strontiofluorite (SrF₂), ε_biax = -1.2% in the (001) plane by PBEsol (remark: without LO-TO splitting) -> highest-frequency Γ mode without LO–TO splitting 296 cm^-1 [experiment: unstrained SrF2 (fluorite, Fm-3m): highest zone-centre phonon 383 cm⁻¹ (300 K)]
hcp Hf by PBEsol (remark: without LO-TO splitting) -> highest-frequency Γ mode without LO–TO splitting 105 cm^-1
Heusler ScPd2Sn [Fm-3m] by PBEsol (remark: without LO-TO splitting) -> highest-frequency Γ mode without LO–TO splitting 212 cm^-1
Al₂Zr [#191] by PBEsol (remark: without LO-TO splitting) -> highest-frequency Γ mode without LO–TO splitting 409 cm^-1
TaNb2 [I4/mmm] by r²SCAN (remark: without LO-TO splitting) -> highest-frequency Γ mode without LO–TO splitting 193 cm^-1
YC₆ [#221] by PET-OMat-S (machine-learned potential) (remark: without LO-TO splitting) -> highest-frequency Γ mode without LO–TO splitting 1519 cm^-1
hexagonal close-packed Ti, ε_biax = -2.4% in the (0001) plane by PET-OMAD-S (machine-learned potential) (remark: without LO-TO splitting) -> highest-frequency Γ mode without LO–TO splitting 217 cm^-1
AlCu₂Ni [#216] by r²SCAN (remark: without LO-TO splitting) -> highest-frequency Γ mode without LO–TO splitting 319 cm^-1
AlSb [F-43m] by PET-OMAD-S (machine-learned potential) (remark: without LO-TO splitting) -> highest-frequency Γ mode without LO–TO splitting 309 cm^-1 [experiment: highest zone-centre phonon 319 cm⁻¹ (infrared reststrahlen reflectivity)]
CuIr [#123] by MACE-MPA-0 (machine-learned potential) (remark: without LO-TO splitting) -> highest-frequency Γ mode without LO–TO splitting 209 cm^-1
α-Pt₂Si by PBEsol (remark: without LO-TO splitting) -> highest-frequency Γ mode without LO–TO splitting 341 cm^-1
spinel In₂MgS₄ by PBEsol (remark: without LO-TO splitting) -> highest-frequency Γ mode without LO–TO splitting 346 cm^-1
rock-salt ZrC [#225], under 8 GPa by PBE (remark: without LO-TO splitting) -> highest-frequency Γ mode without LO–TO splitting 448 cm^-1 [experiment: ZrC (Fm-3m) at ambient pressure: zone-centre TO phonon 13 THz (zone-centre optical mode, TO and LO not distinguished)]
CaCu5-type Cu₅Sr by PBEsol (remark: without LO-TO splitting) -> highest-frequency Γ mode without LO–TO splitting 255 cm^-1
GaSc₂N₃ [#139] by PBEsol (remark: without LO-TO splitting) -> highest-frequency Γ mode without LO–TO splitting 647 cm^-1
MoTa₂N₃ [#187] by PET-MAD-S 1.6 (machine-learned potential) (remark: without LO-TO splitting) -> highest-frequency Γ mode without LO–TO splitting 783 cm^-1
rock-salt ZrN by PET-OMAD-S (machine-learned potential) (remark: without LO-TO splitting) -> highest-frequency Γ mode without LO–TO splitting 502 cm^-1
CdGeN₂ [#160] by PET-OMAD-S (machine-learned potential) (remark: without LO-TO splitting) -> highest-frequency Γ mode without LO–TO splitting 836 cm^-1
TaNb [Pm-3m] by PBE (remark: without LO-TO splitting) -> highest-frequency Γ mode without LO–TO splitting 189 cm^-1
hexagonal MoP by PBEsol (remark: without LO-TO splitting) -> highest-frequency Γ mode without LO–TO splitting 412 cm^-1 [experiment: highest zone-centre phonon 409 cm⁻¹ (single crystal, Raman at room temperature)]
Hg₂Na [#227] by LDA (remark: without LO-TO splitting) -> highest-frequency Γ mode without LO–TO splitting 154 cm^-1
B₂NP [#156] by PBEsol (remark: without LO-TO splitting) -> highest-frequency Γ mode without LO–TO splitting 964 cm^-1
Ni₂LiSi [#225] by PBEsol (remark: without LO-TO splitting) -> highest-frequency Γ mode without LO–TO splitting 519 cm^-1
VZrGe₂ [#123] by r²SCAN (remark: doubtful; without LO-TO splitting) -> highest-frequency Γ mode without LO–TO splitting 299 cm^-1
calcite-type CdCO₃, +0.75% strain applied along the [0001] axis by PBEsol (remark: without LO-TO splitting) -> highest-frequency Γ mode without LO–TO splitting 1388 cm^-1 [experiment: unstrained CdCO3 (R-3c): highest zone-centre phonon 1393 cm⁻¹ (powder, Raman at ambient conditions)]
PtPdGe [#119] by PBEsol (remark: without LO-TO splitting) -> highest-frequency Γ mode without LO–TO splitting 231 cm^-1
AlTaWTi [#216] by AM05 (remark: without LO-TO splitting) -> highest-frequency Γ mode without LO–TO splitting 326 cm^-1
Ir₃Ti [#139] by r²SCAN (remark: without LO-TO splitting) -> highest-frequency Γ mode without LO–TO splitting 239 cm^-1
alpha-Li₂O, ε_biax = -1.2% in the (111) plane by PBEsol (remark: without LO-TO splitting) -> highest-frequency Γ mode without LO–TO splitting 549 cm^-1 [experiment: unstrained Li2O (antifluorite, Fm-3m): highest zone-centre phonon 520 cm⁻¹ (powder, Raman spectroscopy)]
cubic TaC, +1% biaxial (001) strain at constant perpendicular cell length by r²SCAN (remark: without LO-TO splitting) -> highest-frequency Γ mode without LO–TO splitting 541 cm^-1
Cd₂CaP₂ [#164] by PET-OMAD-S (machine-learned potential) (remark: without LO-TO splitting) -> highest-frequency Γ mode without LO–TO splitting 249 cm^-1
BeTe [#216], under 2 GPa by PBEsol (remark: without LO-TO splitting) -> highest-frequency Γ mode without LO–TO splitting 497 cm^-1 [experiment: BeTe (F-43m): highest zone-centre phonon 461 cm⁻¹ (film, Raman scattering)]